First-principles data

When Cu₃TiS₄ (space group P-43m, No. 215) is calculated with r2SCAN (remark: doubtful: the average over energy may be far from the value at the Fermi level itself, and can even change the other way), the near-Fermi-level density of states (DOS, window half-width ≈ 0.2 eV) is 0.997 states/eV per atom.
When RaLi₂GeSe₄ (space group I-42m, No. 121) (ε_biax = +1.6% in the (001) plane) is calculated with HSE06, the lowest zone-center optical phonon frequency (negative if imaginary) is 56.00 cm-1.
When BaLa2O4 (space group Cmcm) is calculated with MACE-MPA-0 (machine-learned potential) (remark: without LO-TO splitting), the highest optical phonon frequency at Γ is 520 cm-1.
We ran r2SCAN on Hg₂CdMgS₄ (space group I-42m, No. 121) and found that its me* is 0.14 m_0.
We ran r2SCAN on Zn₄MgSeTe₄ (space group Imm2, No. 44) (ε = +2.4% along [001], all other strain components zero) and found that its lowest zone-center optical phonon frequency (negative if imaginary) is 39.20 cm-1, its mean clamped-ion dielectric constant is 6.974 and its direction-averaged n(0) is 2.641.
When CsKBe2Br6 (space group Cm) is calculated with r2SCAN, the shortest center-to-vertex distance in the Br coordination polyhedron is 2.147 Å and the longest Br bond length in the first coordination shell is 2.292 Å.
We ran r2SCAN on BiPbK₂Sb (space group Ima2, No. 46) and found that its largest normal-mode wavenumber at the simulation cell's Brillouin-zone center is 145.7 cm-1 and its mixing energy relative to K₂PbSb₂ and K₂PbBi₂ in the Ibam structure is 0.898 meV atom⁻¹.
We ran r2SCAN on SnTiCu (space group P6₃mc, No. 186) and found that its phonon resistivity ρph perpendicular to c at T = 300 K is 110.7 μΩ-cm, its phonon-limited electrical resistivity ρc at 300 K is 20.79 μΩ-cm, its electron-phonon coupling parameter is 0.251 and its electron mean free path (EMFP) at 300 K is 5.776 nm.
When ScNaH₄ (space group Cmcm, No. 63) is calculated with LDA (remark: doubtful: it relaxed to a cell whose proportions differ from the given one's by over 8%), the atomic volume is 10.3 Å³ per atom.
When AuAg3 (space group I4/mmm) (-1% biaxial strain in the (001) plane) is calculated with HSE06, the lowest zone-center optical phonon frequency (negative if imaginary) is 87.35 cm-1.
When NbSrSbO₆ (space group P312, No. 149) is calculated with LMBJ (remark: doubtful), the direction-averaged hole mass mh (harmonic mean) is 4.544 m_0.
When Rb2PdF2Br2 (space group Pmm2) is calculated with PBEsol, the atomic volume is 27.1 Å³ per atom.
When Cd₂La₃ (space group I4/mmm, No. 139) is calculated with r2SCAN+SOC, the atomic volume is 31.4 Å³ per atom.
We ran HSE06 on Al₂Sr₂Si₂PN₅ (space group P1, No. 1) and found that its theoretical VBM–CBM gap is 3.82 eV.
When Y₆C₃Se₂S (space group C2/m, No. 12) (at 1.5 GPa) is calculated with vdW-DF3-opt1, the near-Fermi-level density of states (DOS, window half-width ≈ 0.4 eV) is 0.149 states/eV per atom.
When K2PtS2 (space group Cmc21) is calculated with MACE-MPA-0 (machine-learned potential), the atomic volume is 25.5 Å³ per atom. Measurements on K2PtS2 (Immm) find a volume of 23.82 Å³/atom (diffraction).
When CrB-type zirconium monosilicide (ε_biax = +1% in the (010) plane) is calculated with r2SCAN, the unit cell dimension a is 3.808 Å, the lattice parameter b is 9.906 Å, the unit cell dimension c is 3.797 Å, the calculated density is 5.534 g/cm³, the average nearest-neighbor distance is 2.599 Å and the shortest center-to-vertex distance in the Si coordination polyhedron is 2.449 Å. When ZrSi (Cmcm) is measured, a = 3.752, b = 9.9, c = 3.749 Å (powder, Debye-Scherrer X-ray diffraction, on the paper's own axes). When unstrained ZrSi (phase not stated) is measured, the density is 5.56 g/cm³ (X-ray).
We ran HSE12s+SOC on Au₂LiSi (space group Fm-3m, No. 225) (remark: without LO-TO splitting) and found that its highest optical phonon frequency at Γ is 363 cm-1.
We ran PBEsol+D3 on magnesium germanium nitride (space group R-3m, No. 166) (remark: without LO-TO splitting) and found that its highest optical phonon frequency at Γ is 673 cm-1.
We ran AM05 on CuAu2Zn (space group P4/mmm) and found that its theoretical VBM–CBM gap is 0.00 eV.
When Pb₄SnSe₂Te₃ (space group R3m, No. 160) is calculated with HSE06 (remark: doubtful: it includes the strain energy of another functional's geometry), the ΔHf is -0.48 eV atom⁻¹.
We ran r2SCAN on PdKRbBr₂Cl₂ (space group P2/m, No. 10) and found that its ΔHf is -1.54 eV atom⁻¹.
When TiCdLi₂O₄ (space group I-4, No. 82) is calculated with PBEsol+U, the mean clamped-ion dielectric constant is 3.746, the direction-averaged n(0) is 1.935 and the optical birefringence (extraordinary minus ordinary) is 0.071.
When Ga₃Ir₂Ti₃ (space group P-62m, No. 189) is calculated with PBEsol, the near-Fermi-level density of states (DOS, window half-width ≈ 0.2 eV) is 0.426 states/eV per atom, the Voigt–Reuss–Hill shear modulus is 77.18 GPa, the modulus of elasticity (Hill average) is 200.1 GPa, the elastic tensor component C11 is 250.4 GPa, the elastic tensor component C12 is 136.9 GPa and the elastic tensor component C13 is 103.1 GPa.
We ran r2SCAN on K6B2Sb2AsP (space group P1) and found that its atomic volume is 33.7 Å³ per atom.
We ran Stillinger-Weber (force field) on wurtzite ZnS (space group P63mc) (+0.75% uniaxial strain along [1-100]) and found that its atomic volume is 19.8 Å³ per atom. As measured, unstrained ZnS (P63mc) has a volume of 19.81 Å³/atom (diffraction).
We ran HISS on Co₅Ni (space group P2/m, No. 10) (remark: doubtful: the cell isn't fully relaxed) and found that its atomic volume is 12.1 Å³ per atom.
We ran PBEsol on ScFr₃F₆ (space group I4/m, No. 87) (constrained to the Fr₃LuF₆ lattice) and found that its mean clamped-ion dielectric constant is 2.443, its direction-averaged n(0) is 1.563 and its optical birefringence (extraordinary minus ordinary) is 0.011.
When LaHBrI (space group R3m) is calculated with r2SCAN+D3(BJ), the atomic volume is 27.8 Å³ per atom.
We ran PBEsol on Cr₇Ta (space group I4/mmm, No. 139) and found that its near-Fermi-level density of states (DOS, window half-width ≈ 0.2 eV) is 0.630 states/eV per atom, its Voigt–Reuss–Hill shear modulus is 112.9 GPa, its modulus of elasticity (Hill average) is 296.6 GPa, its elastic tensor component C11 is 402.7 GPa, its elastic tensor component C12 is 235.4 GPa and its elastic tensor component C13 is 157.4 GPa.
When RhNaTe₂ (space group R-3m, No. 166) is calculated with PBEsol (remark: doubtful), the mean clamped-ion dielectric constant is 20.70 and the direction-averaged n(0) is 4.550.
We ran LDA on As₂SSe₂ (space group R-3m, No. 166) and found that its bulk modulus is 48 GPa.